r²SCAN+D3(BJ)-ATM predicts that Rb3VTe4 (I-43m) has an average electron effective mass of 0.99 m0.
r2SCAN predicts that CsHP2MoO9 (P21/c) has a VRH shear modulus G of 11.32 GPa, a Hill-averaged Young's modulus of 28.79 GPa, a Poisson's ratio from the Hill-averaged bulk and shear moduli of 0.271, a longitudinal acoustic velocity (polycrystalline average) of 3.299 km s⁻¹ and a transverse sound velocity v_t of the polycrystalline aggregate of 1.849 km s⁻¹.
HSE06 predicts that Hg3ZnSe4 (Amm2) ((100) in-plane biaxial strain of +1.5%, no out-of-plane cell relaxation) has a theoretical minimum vertical band gap of 0.201 eV.
PET-OMat-S (machine-learned potential) gives HfZr4Zn (P4/mmm) (-1.5% biaxial strain in the (100) plane) an atomic volume of 21.3 Å³/atom.
PET-OMat-S (machine-learned potential) gives barium iron tantalate (P4/mmm) (P4/mmm ordering, 67% unlike pairs) (remark: not the ground state) a bulk modulus B of 142 GPa.
AM05+SOC gives Mg2Fe3Ge (R-3m) a magnetization M of 0.96 μ_B/atom.
PBEsol+SOC predicts that cesium tetrachloromanganate(II) (I4/mmm) (remark: not the ground state) has a magnetization M of 0.71 μ_B/atom.
AM05 predicts that simple cubic silicon has an atomic volume of 15.7 Å³/atom. Experiment gives Si (Fd-3m) a volume of 20.02 Å³/atom (diffraction).
PBEsol predicts that Fe7Co3PdNi3 (P4mm) (strained +3.6% in shear between [001] and [100]) has an average nearest-neighbour interatomic distance of 2.430 Å, a shortest center-to-vertex distance in the Pd coordination polyhedron of 2.582 Å and a maximum distance from Pd to its first-shell neighbors of 2.690 Å.
GLLB-SC predicts that silver thiophosphate (Pmn21) (under uniaxial strain of -3.6% in the [010] direction) (remark: doubtful) has a hole effective mass m_h* harmonically averaged over directions of 0.847 m0.
LAK predicts that Y3MnO (P4/mbm) (remark: doubtful: it includes the strain energy of another functional's geometry) has an enthalpy of formation of -1.27 eV per atom.
MACE-MPA-0 (machine-learned potential) gives RhCo2Pt2Al5 (P4/mmm) a C44 of 90.52 GPa, a Poisson's ratio from the Hill-averaged bulk and shear moduli of 0.338, a longitudinal acoustic velocity (polycrystalline average) of 5.632 km s⁻¹, a transverse sound velocity v_t of the polycrystalline aggregate of 2.789 km s⁻¹ and an elastic-constant Debye temperature T_D of 394.7 K.
r2SCAN predicts that Pt5Al6 (Immm) has an atomic volume of 15.1 Å³/atom.
PBEsol gives magnesium aluminate (R3m) (ε = -3.6% along [11-20], all other strain components zero) (remark: doubtful) a hole effective mass m_h* harmonically averaged over directions of 1.742 m0.
r2SCAN gives MoTiSn2Se8 (C2/m) an avg. NN distance at the Mo site (6 neighbors) of 2.551 Å.
PET-OMAD-S (machine-learned potential) gives gallium (R-3m) an atomic volume of 17.8 Å³/atom. Experiment gives Ga (Cmcm) a volume of 18.68 Å³/atom (257 K, diffraction).
PBEsol gives AuCu2Sn4 (C2/m) an elastic-constant Debye temperature T_D of 199.3 K.
PBEsol gives In3Al3As4P2 (Cm) a theoretical bandgap of 0.87 eV.
MS-PBEl gives AuAg2 (Immm) a D(E) averaged from about 0.2 eV below to about 0.2 eV above E_F of 0.258 states/eV per atom and a mean magnitude of the group velocity on the Fermi surface of 11.90 10⁵ m/s.
PBEsol gives Sc3In3Sb2S4 (P-1) a D(E) averaged from about 0.4 eV below to about 0.4 eV above E_F of 0.238 states/eV per atom.
PBEsol predicts that IrCo8 (I4/mmm) (P = 12 GPa) has an atomic volume of 10.4 Å³/atom.
rev-vdW-DF2 gives InGaSSe (P63mc) an atomic volume of 25.7 Å³/atom.
r2SCAN gives RbNCO (R3m) a wavenumber of the lowest-lying optical phonon at the Brillouin zone centre (negative if imaginary) of 108.1 1/cm, an average electronic part of the relative permittivity of 1.990, a mean long-wavelength refractive index of 1.411 and a double refraction (n_e − n_o) of 0.196.
PBE0-1/3 gives H4CoO2F2 (C2/m) a theoretical bandgap of 7.30 eV.